{"compound": "As3Cl2LiO4", "space_group": "Cc, no. 9", "method": "HSE06 hybrid DFT", "calculated minimum direct band gap [eV]": 4.36}
{"compound": "InO4RbSi", "space_group": "Pna2_1, no. 33", "method": "HSE06 hybrid DFT", "calculated minimum direct band gap [eV]": 4.74}
{"compound": "H3KSr", "space_group": "R3c, no. 161", "method": "HSE06 hybrid DFT", "calculated minimum direct band gap [eV]": 4.33}
{"compound": "aluminum triiodide", "space_group": "P2_1/c, no. 14", "method": "HSE06 hybrid DFT", "calculated minimum direct band gap [eV]": 4.02}
{"compound": "rocksaline MgMoN2", "method": "r2SCAN meta-GGA", "calculated minimum direct band gap [eV]": 1.78}
{"compound": "La2ZnO2S2", "space_group": "P42/nmc", "method": "HSE06 hybrid DFT", "calculated minimum direct band gap [eV]": 3.54}
{"compound": "aurous sulfide", "space_group": "Pn-3m, no. 224", "method": "HSE06 hybrid DFT", "calculated minimum direct band gap [eV]": 2.81, "calculated band gap with SOC [eV]": 2.35}
{"compound": "NdO2Rb", "space_group": "R-3m, no. 166", "method": "HSE06 hybrid DFT", "remark": "4f levels left out", "calculated minimum direct band gap [eV]": 4.86}
{"compound": "Na2Ba4O4(O2)", "space_group": "R3m", "method": "HSE06 hybrid DFT", "calculated minimum direct band gap [eV]": 3.67}
{"compound": "BiLiSr", "space_group": "P6_3/mmc, no. 194", "method": "HSE06 hybrid DFT", "calculated minimum direct band gap [eV]": 1.23}
{"compound": "CrTh2TiN6", "space_group": "R3", "method": "HSE06 hybrid DFT", "calculated minimum direct band gap [eV]": 1.72}
{"compound": "cesium silver bismuth iodide", "space_group": "I4/m, no. 87", "method": "HSE06 hybrid DFT", "calculated minimum direct band gap [eV]": 2.62}
{"compound": "cadmium diarsenide", "space_group": "I4_122, no. 98", "method": "r2SCAN+rVV10", "calculated minimum direct band gap [eV]": 1.14}
{"compound": "cubic calcium metatantalate", "method": "r2SCAN meta-GGA", "calculated minimum direct band gap [eV]": 3.00}
{"compound": "I6LaNaSr", "space_group": "P-31c, no. 163", "method": "r2SCAN meta-GGA", "calculated minimum direct band gap [eV]": 3.39}
{"compound": "BaSb2Te2S2", "space_group": "Pnma", "method": "r2SCANh", "calculated minimum direct band gap [eV]": 1.13, "ρ_calc [g/cm^3]": 5.30}
{"compound": "potassium bisulfide", "space_group": "P2_1/m, no. 11", "method": "HSE06 hybrid DFT", "calculated minimum direct band gap [eV]": 4.47}
{"compound": "CaLi6Mg2O6", "space_group": "R-3, no. 148", "method": "HSE06 hybrid DFT", "calculated minimum direct band gap [eV]": 6.55}
{"compound": "Br3In5Se5", "space_group": "P3m1, no. 156", "method": "HSE06 hybrid DFT", "calculated minimum direct band gap [eV]": 1.97}
{"compound": "WTe2", "space_group": "P-6m2", "method": "HSE06 hybrid DFT", "calculated minimum direct band gap [eV]": 1.43}
{"compound": "CaMg2Sb2", "space_group": "P-3m1, no. 164", "method": "HSE06 hybrid DFT", "calculated minimum direct band gap [eV]": 2.00}
{"compound": "lithium metavanadate", "space_group": "R3c, no. 161", "method": "HSE06 hybrid DFT", "calculated minimum direct band gap [eV]": 4.08, "observed": "LiVO3 (C2/c): band gap 3.1 eV (powder, 295 K, diffuse reflectance)"}
{"compound": "SrU2O7", "space_group": "R-3m", "method": "HSE06 hybrid DFT", "calculated minimum direct band gap [eV]": 3.50}
{"compound": "ThSe2Cl2", "space_group": "C2/m", "method": "HSE06 hybrid DFT", "calculated minimum direct band gap [eV]": 2.02}
{"compound": "alpha-NaFeO2-type SrHfN2", "space_group": "R-3m", "method": "HSE06 hybrid DFT", "calculated minimum direct band gap [eV]": 1.86}
{"compound": "Cu3I4In3Te4", "space_group": "P-4, no. 81", "method": "HSE06 hybrid DFT", "calculated minimum direct band gap [eV]": 1.53}
{"compound": "KNa2Nb3O9", "space_group": "P3c1", "method": "HSE06 hybrid DFT", "calculated minimum direct band gap [eV]": 3.93}
{"compound": "Cs2F6ScTl", "space_group": "Fm-3m, no. 225", "method": "HSE06 hybrid DFT", "calculated minimum direct band gap [eV]": 6.53}
{"compound": "Br6CaCs2Ge", "space_group": "Fm-3m, no. 225", "method": "HSE06 hybrid DFT", "calculated minimum direct band gap [eV]": 4.05}
{"compound": "ordered LiRhSe1.5S0.5", "space_group": "P3m1, no. 156", "method": "r2SCANh", "calculated minimum direct band gap [eV]": 1.69, "ρ_calc [g/cm^3]": 5.84}
{"compound": "Br6Cs2HgPb", "space_group": "Fm-3m, no. 225", "method": "HSE06 hybrid DFT", "calculated minimum direct band gap [eV]": 2.47}
{"compound": "K3Ta(O2)4", "space_group": "I-42m", "method": "HSE06 hybrid DFT", "calculated minimum direct band gap [eV]": 5.67, "calculated band gap with SOC [eV]": 5.51}